MgCd5S6 (P3m1), same cell size and shape as MgCd5Se6 / r2SCAN meta-GGA (remark: without LO-TO splitting) / ω_max(Γ): 315 1/cm
zinc-blende Si0.5Ge0.5 / r2SCAN meta-GGA (remark: without LO-TO splitting) / ω_max(Γ): 413 1/cm; vs observed: Si0.5Ge0.5 (diamond-type random alloy, Fd-3m): highest zone-centre phonon = 490 cm⁻¹ (film, 300 K, Raman scattering)
InScO3 (P6_3/mmc) / GGA-PBE (remark: without LO-TO splitting) / ω_max(Γ): 612 1/cm
ordered Mg1.5Zn0.5SiO4 (Pmc2_1) / rigid-ion Morse (force field) (remark: without LO-TO splitting) / ω_max(Γ): 912 1/cm
ordered Ga0.5Al0.5As0.5Sb0.5 (P3m1) / CHGNet 0.3.0 (machine-learned potential) (remark: without LO-TO splitting) / ω_max(Γ): 228 1/cm
VO2 (vanadium dioxide) (Fm-3m) / revPBE (remark: without LO-TO splitting) / ω_max(Γ): 537 1/cm; vs observed: VO2 (low-temperature phase, P21/c): highest zone-centre phonon = 710 cm⁻¹ (infrared-active, E perpendicular to a_m, infrared spectroscopy)
InGaAlSb3 (P3m1), (0001) in-plane biaxial strain of +1.5% / PET-OMat-S (machine-learned potential) (remark: without LO-TO splitting) / ω_max(Γ): 297 1/cm
titanium dioxide-II (Pbcn), -0.5% uniaxial strain parallel to [001] / GGA-PBEsol (remark: without LO-TO splitting) / ω_max(Γ): 807 1/cm; vs observed: unstrained TiO2 (P42/mnm): highest zone-centre phonon = 828 cm⁻¹ (300 K, polarised Raman)
SmMn2Si2 (I4/mmm), (001)-plane biaxial strain: -3%, cell clamped out of plane / MACE-MPA-0 (machine-learned potential) (remark: without LO-TO splitting) / ω_max(Γ): 373 1/cm
TiSiC2 (P3m1), (11-20)-plane biaxial strain: +1.6%, cell clamped out of plane / MACE-MPA-0 (machine-learned potential) (remark: without LO-TO splitting) / ω_max(Γ): 624 1/cm
Sc2InN3 (P-3m1) / GGA-PBE (remark: without LO-TO splitting) / ω_max(Γ): 601 1/cm
ordered Cd0.5Zn0.5O (P-4m2), (001) in-plane biaxial strain of +1.2% / DFT-LDA (remark: without LO-TO splitting) / ω_max(Γ): 515 1/cm
rock-salt germanium monosulfide (Fm-3m), pressurized to 15 GPa / GGA-PBEsol (remark: doubtful; without LO-TO splitting) / ω_max(Γ): 123 1/cm
ZrBeSi (P6_3/mmc), (10-10)-plane biaxial strain: +1.5%, cell clamped out of plane / CHGNet 0.3.0 (machine-learned potential) (remark: without LO-TO splitting) / ω_max(Γ): 553 1/cm
Zn2InSc3O8 (R-3m) / MACE-MPA-0 (machine-learned potential) (remark: without LO-TO splitting) / ω_max(Γ): 592 1/cm
ThTi2O6 (thorium titanate) (C2/c) / GGA-PBEsol (remark: without LO-TO splitting) / ω_max(Γ): 721 1/cm; vs observed: ThTi2O6 (brannerite (monoclinic), C2/m): highest zone-centre phonon = 765 cm⁻¹ (ceramic, Raman spectroscopy)
PbSi7C8 (P3m1), at 10 GPa / PET-OMat-S (machine-learned potential) (remark: without LO-TO splitting) / ω_max(Γ): 942 1/cm
ordered MoSe1.5Te0.5 (P3m1), (0001) in-plane biaxial strain of -1.5% / PBE+D3(BJ) (remark: without LO-TO splitting) / ω_max(Γ): 347 1/cm
B2 TaMo, (111) in-plane biaxial strain of +0.5% / vdW-DF-cx (remark: without LO-TO splitting) / ω_max(Γ): 228 1/cm
Mo2SSe3, sheet, +0.75% biaxial strain in its plane / GGA-PBEsol (remark: without LO-TO splitting) / ω_max(Γ): 411 1/cm
NbS2 (niobium disulfide), sheet, same cell size and shape as NbSe2 / r2SCAN meta-GGA (remark: without LO-TO splitting) / ω_max(Γ): 374 1/cm
SbSe3 (P4/mmm), [001]–[100] shear strain: +1.8% / r2SCAN meta-GGA (remark: without LO-TO splitting) / ω_max(Γ): 116 1/cm
RbO3Cl (P2_1/m) / GGA-PBEsol (remark: without LO-TO splitting) / ω_max(Γ): 933 1/cm
AlH3 (aluminum hydride) (R-3c), +2% strain along the [0001] axis, no transverse cell relaxation / r2SCAN meta-GGA (remark: without LO-TO splitting) / ω_max(Γ): 2037 1/cm